Computed values

SCAN+rVV10 predicts that a cadmium substitutional on indium (Cd_In) (next to 1 P and 3 Sb) in ordered In₀.₅Ga₀.₅P₀.₅Sb₀.₅ [Cm, No. 8] (sublattice concentration 1/9) has a calculated occupied-unoccupied gap of 0.000 eV.
DFT (r2SCAN) gives the (100) SnCs₂BrI₃ surface [Immm, No. 71] (film 8.6 angstroms in thickness) (remark: doubtful: the k-mesh, or the interpolation on it, may be too coarse) a surface energy σ of 0.1 J/m².
DD-r2SCANH gives S substituting for O (3-fold site) in AgAlO2 [Pna21] (1 in 16) a calculated largest Eg near the Fermi energy of 2.984 eV and a calculated occupied-unoccupied gap of 2.984 eV. Experimentally, undoped AgAlO2 (orthorhombic β, Pna21) has a band gap of 2.95 eV.
DFT (r2SCAN) predicts that NbTiHfSi₆ [Imm2, No. 44] has a density of states N(E) averaged over approximately EF ± 0.2 eV of 0.494 states/eV per atom.
hybrid DFT (HSE06) predicts that the (100) AlZn₂Pt₅ surface [Pbam, No. 55] (film 8.1 angstroms in thickness) has an E_vac − EF of 4.8 eV.
ωB97X gives Al₄RuFeTi₂ [P4̄m2, No. 115] (remark: doubtful: it includes the strain energy of another functional's geometry) a formation energy referenced to the F4̄3m phases of TiRuAl₂ and TiFeAl₂ of 2.534 meV per atom.
hybrid DFT (HSE06) predicts that a neutral silver self-interstitial (Agᵢ) in Ag₄Au₅ [I4/mmm, No. 139] (simulation box of 27 atoms) has a density of states N(E) averaged over approximately EF ± 0.4 eV of 0.258 states/eV per atom.
rVV10 gives Hg₂ZnS₃ [P1, No. 1] an average nearest-neighbor distance around Zn (CN = 2) of 2.320 Å.
HISS predicts that the (110) CoLaSrH₆ surface [F4̄3m, No. 216] (film 10.3 angstroms in thickness) (remark: doubtful) has an E_vac − E_CBM of 2.6 eV.
DFT (r2SCAN) predicts that the (110) IrSc₂Mg surface [P4/mmm, No. 123] (film 4.4 angstroms in thickness) has a surface energy σ of 1.2 J/m².
hybrid DFT (HSE06) predicts that W₂ZnCaO₈ [I4̄, No. 82] has a formation energy per atom of -2.2 eV per atom.
PBEsol+DMFT gives Cr substituting for Cu in stannite Cu2ZnGeS4 [I-42m] (1 in 10) a maximum long-time d-shell magnetic moment in the paramagnetic phase of 4.633 μ_B and a maximum instantaneous local moment of a d shell of 4.675 μ_B.
r2SCAN-L predicts that a neutral Ga interstitial in MgGa3 [Pm-3m] (32-atom cell, Ga-rich) (remark: doubtful: it includes the strain energy of another functional's geometry) has an energy of formation of 0.9 eV.
r2SCAN+rVV10 predicts that a chromium substitutional on phosphorus (Cr_P) in CuPN₂ [I4̄2d, No. 122] (sublattice concentration 1/8) has a M_tot per cell of 1 μ_B and a largest local magnetic moment (spin contribution) of 1.417 μ_B.
DFT (r2SCAN) gives a neutral Ta vacancy (site 3 of 4) in Ta8Nb5 [P-1] (26-atom cell, Ta-rich) an energy of formation of 3.3 eV.
DFT (PBEsol) predicts that the (110) CoMnO₄ surface [Imma, No. 74] (film 6.0 angstroms in thickness) (remark: doubtful) has a surface energy σ of 0.9 J/m².
BEEF-vdW gives the (100) PtBaGe₃ surface [I4mm, No. 107] (film 4.6 angstroms in thickness) a density of states N(E) averaged over approximately EF ± 0.2 eV of 0.681 states/eV per atom.
DFT (PBEsol) gives SnAu₃In [Pmmn, No. 59] a density of states N(E) averaged over approximately EF ± 0.4 eV of 0.375 states/eV per atom.
DFT (r2SCAN) predicts that ordered Hf₂.₅Zr₀.₅O [C2, No. 5] has a density of states N(E) averaged over approximately EF ± 0.4 eV of 0.411 states/eV per atom and a formation energy referenced to the R3̄c phases of Zr₃O and Hf₃O of 1.265 meV per atom.
OFR2 gives In₄Ag₂PdLa [R3̄m, No. 166] (remark: doubtful: it includes the strain energy of another functional's geometry) a formation energy per atom of -0.4 eV per atom.
hybrid DFT (HSE06) gives the (101) Cu₃ScY₂ surface [P4/mmm, No. 123] (film 12.7 angstroms in thickness) (remark: doubtful: it includes the strain energy of another functional's geometry) a surface energy σ of 1.4 J/m².
DD-RSH-CAM+SOC predicts that a strontium substitutional on barium (Sr_Ba) (10-fold site) in barium orthovanadate [R3̄m, No. 166] (16.7% Sr substitution) has a calculated largest Eg near the Fermi energy of 7.377 eV and a calculated occupied-unoccupied gap of 7.377 eV. Experiment gives undoped Ba3V2O8 (R-3m) a band gap of 3.8 eV (powder, diffuse reflectance).
hybrid DFT (HSE06) gives the (110) ZnZrSc₂ surface [P4/mmm, No. 123] (film 4.5 angstroms in thickness) a density of states N(E) averaged over approximately EF ± 0.2 eV of 0.721 states/eV per atom.
HISS predicts that the (100) MgBaO₂ surface [P4/nmm, No. 129] (film 5.9 angstroms in thickness) has a calculated direct gap Eg,dir of 4.170 eV.
hybrid DFT (HSE06) gives PdRbCsSe₂ [C2/m, No. 12] a formation energy per atom of -1.0 eV per atom.
MACE-MPA-0 (machine-learned potential) gives Al₄TaTi [Cmcm, No. 63] (remark: without LO-TO splitting) a top zone-centre optical mode of 341 cm^-1.
DFT (r2SCAN) predicts that the (001) alpha-silver metavanadate surface [C2/c, No. 15] (film 5.3 angstroms in thickness) has a valence band maximum below the vacuum level of 7.2 eV.
hybrid DFT (HSE06) predicts that the (112̄0) barium hexafluorotitanate surface [R3̄m, No. 166] (film 7.4 angstroms in thickness) has a calculated direct gap Eg,dir of 7.129 eV.
DFT (r2SCAN) gives a neutral vacancy on the calcium sublattice (V_Ca) in SnCaSr₂Te₄ [P2/m, No. 10] (simulation box of 32 atoms) a mean outward relaxation of the nearest neighbours around the defect of 0.074 Å and a greatest distance moved by any host atom of 0.170 Å.
DFT (r2SCAN) gives La3Ga5SnO14 [P321] a formation energy per atom of -2.7 eV per atom.
vdW-DF-C09 gives La substituting for Ba in BaCaZnSe3 [Cmcm] (1 in 6) (remark: doubtful: it includes the strain energy of another functional's geometry) a substitution energy of 1.5 eV.
DFT (PBEsol) gives the (112̄0) ordered CdS₀.₇₅Te₀.₂₅ surface [R3m, No. 160] (film 8.5 angstroms in thickness) an E_vac − E_CBM of 4.2 eV.